Calculated properties

| crystal | space group | system | theory | atomic volume [A^3/atom] | lab value |
|---|---|---|---|---|---|
| B1 Li1 O4 Si1 | I-4, #82 | - | HSE06 | 9 | volume 9.29 Å³/atom (diffraction) |
| CsK2BiF6 | R3 | - | PET-MAD-S 1.6 (machine-learned potential) | 22 | - |
| W2Mo2SiGe7 | I4mm | - | PET-OMat-S (machine-learned potential) | 15 | - |
| TaNb5S6 | P-31m | - | MACE-MPA-0 (machine-learned potential) | 16 | - |
| Ga1 O4 V1 | F-43m, #216 | - | r2SCANh | 22 | - |
| O1 Zn1 | P3m1, #156 | - | rigid-ion Morse (force field) | 12 | O1 Zn1 (P63mc): volume 11.80 Å³/atom (diffraction) |
| Mo1 Rh1 Zr2 | P4/mmm, #123 | - | SevenNet-l3i5 (machine-learned potential) | 19 | - |
| γ′-GaSe | - | - | r2SCAN+D3(BJ) | 25 | GaSe (P63/mmc): volume 24.24 Å³/atom (diffraction) |
| Cr3Si | Pm-3n | -3.6% biaxial strain in the (110) plane | r2SCAN | 11 | unstrained Cr3Si (Pm-3n): volume 11.81 Å³/atom (diffraction) |
| Al1 O8 Sc1 Ta2 | P2/m, #10 | - | PBEsol | 11 | - |
| Au1 La1 O2 | R-3m, #166 | - | OFR2 | 19 | - |
| Ge2 O8 Ti1 Zr1 | C222, #21 | - | r2SCAN+D3(BJ)-ATM | 12 | - |